PBE+SOC run on CuNa2LiSe2 [P-6m2] (remark: doubtful: it includes the strain energy of another functional's geometry) finished: enthalpy of formation = -0.86 eV atom⁻¹
LAK run on beta-diantimony tetroxide finished: enthalpy of formation = -1.67 eV atom⁻¹; vs expt.: Sb2O4 (phase not stated): formation enthalpy -908.12 kJ/mol (298 K)
PBE run on RuHfSi2 [Pmma] finished: enthalpy of formation = -0.52 eV atom⁻¹
PBEsol run on VTiSi2 [Pmmm] (remark: doubtful: it includes the strain energy of another functional's geometry) finished: enthalpy of formation = -0.49 eV atom⁻¹
rev-vdW-DF2 run on Ge2NbAsTe5 [P3m1] finished: enthalpy of formation = -0.08 eV atom⁻¹
PBEsol run on Na6CTe [P-6m2] finished: enthalpy of formation = 0.21 eV atom⁻¹
PBEsol run on Pt3Ni3P2 [P-4m2] finished: enthalpy of formation = -0.12 eV atom⁻¹
PBEsol run on Al8WTaTi2 [Imm2] finished: enthalpy of formation = -0.27 eV atom⁻¹
SCAN run on SnSiO4 [P2_1] (remark: doubtful: it includes the strain energy of another functional's geometry) finished: enthalpy of formation = -2.24 eV atom⁻¹
PW91 run on Ti3YBa2O8 [P4/mmm] finished: enthalpy of formation = -3.19 eV atom⁻¹
SCAN run on Nb2Ba2O7 [Cmc2_1] (remark: doubtful: it includes the strain energy of another functional's geometry) finished: enthalpy of formation = -3.26 eV atom⁻¹
PBE run on Mo3ReS5Se3 [Pm] (remark: doubtful: it includes the strain energy of another functional's geometry) finished: enthalpy of formation = -0.63 eV atom⁻¹
PET-OMAD-S (machine-learned potential) run on AlHfC2 [P4/mmm] finished: enthalpy of formation = -0.11 eV atom⁻¹
AM05 run on Al3ScLa2O9 [Cmmm] (remark: doubtful: it includes the strain energy of another functional's geometry) finished: enthalpy of formation = -3.31 eV atom⁻¹
PBEsol run on Hf2SrBaO6 [Fm-3m] (remark: doubtful) finished: enthalpy of formation = -3.48 eV atom⁻¹
LDA run on rhombohedral LaFeO3 [R-3c], spins ferromagnetic (remark: doubtful: it includes the strain energy of another functional's geometry) finished: enthalpy of formation = -2.75 eV atom⁻¹; vs expt.: LaFeO3 (Pnma): formation enthalpy -1374 kJ/mol (298 K)
PBE+D3(BJ) run on InAgSSe [R3m] (remark: doubtful: it includes the strain energy of another functional's geometry) finished: enthalpy of formation = -0.41 eV atom⁻¹
revPBE run on CuMg4As3 [P-6m2] finished: enthalpy of formation = -0.22 eV atom⁻¹
PBEsol run on Co4ZrCaSi4 [C2/m] finished: enthalpy of formation = -0.77 eV atom⁻¹
PBE run on Ni4As3Bi [Pmm2] finished: enthalpy of formation = -0.19 eV atom⁻¹
revPBE+D3(BJ) run on GeSb2Se4 [R-3m] (remark: doubtful: it includes the strain energy of another functional's geometry) finished: enthalpy of formation = -0.09 eV atom⁻¹
PBE run on Pt4Ni4Ge3Sn5 [Pm] (remark: doubtful: it includes the strain energy of another functional's geometry) finished: enthalpy of formation = -0.28 eV atom⁻¹
PBEsol run on CaLi4N2 [I4_1/amd] finished: enthalpy of formation = -0.56 eV atom⁻¹
LDA run on Ir3Hf2Li3B [R3m] (remark: doubtful: it includes the strain energy of another functional's geometry) finished: enthalpy of formation = -0.43 eV atom⁻¹
PET-OMAD-S (machine-learned potential) run on TiTaSi2 [P-6m2] finished: enthalpy of formation = -0.47 eV atom⁻¹
PBEsol run on Hg3MgO4 [Pm] finished: enthalpy of formation = -0.83 eV atom⁻¹
PET-MAD-S 1.6 (machine-learned potential) run on BeCdF4 [Cmmm] finished: enthalpy of formation = -2.76 eV atom⁻¹
PBE run on CoRu2Hf3As3 [Amm2] finished: enthalpy of formation = -0.76 eV atom⁻¹
AM05 run on Sn6Cu5Co [R-3] (remark: doubtful: it includes the strain energy of another functional's geometry) finished: enthalpy of formation = -0.05 eV atom⁻¹
r²SCAN run on thallium arsenic selenide [R3m] finished: enthalpy of formation = -0.38 eV atom⁻¹
rev-vdW-DF2 run on Sn2Ge2S3Se3 [C2/m] finished: enthalpy of formation = -0.35 eV atom⁻¹
PET-OMAD-S (machine-learned potential) run on WTi2CN2 [P3m1] finished: enthalpy of formation = -1.17 eV atom⁻¹